TiHf3 [No. 221] by PBE → volume 21 Å³ per atom
TlBiS2 [R-3m] by r2SCAN → volume 27 Å³ per atom; vs expt.: volume = 26.59 Å³/atom (295 K, diffraction)
WTaN [No. 156] by PBEsol → elastic Debye temperature 362.2 K
alpha-titanium [No. 194], under an applied pressure of 10 GPa by SCAN → calculated band gap 0.0 eV; vs expt.: Ti (P63/mmc) at ambient pressure: band gap = 0 eV (a metal, no gap)
Pd2GeSi [No. 123] by PBEsol → lowest optical phonon at the zone centre (negative if imaginary) 55.05 cm⁻¹
InTe [Fm-3m] by r2SCAN → volume 30 Å³ per atom; vs expt.: volume = 29.22 Å³/atom (diffraction)
zinc-blende ZnS [No. 216] by PET-OMAD-S (machine-learned potential) → longitudinal speed of sound in a polycrystal 5.344 km/s, transverse speed of sound in a polycrystal 2.814 km/s, elastic Debye temperature 349.7 K; vs expt.: longitudinal speed of sound = 5.51 km/s (β), transverse speed of sound = 2.776 km/s (295 K, Voigt-Reuss-Hill average of measured elastic constants), Debye temperature = 315 K (cubic, 300 K)
half-Heusler NiScSb, biaxially strained by +1% in the (111) plane by HSE06 → calculated smallest direct gap 1.628 eV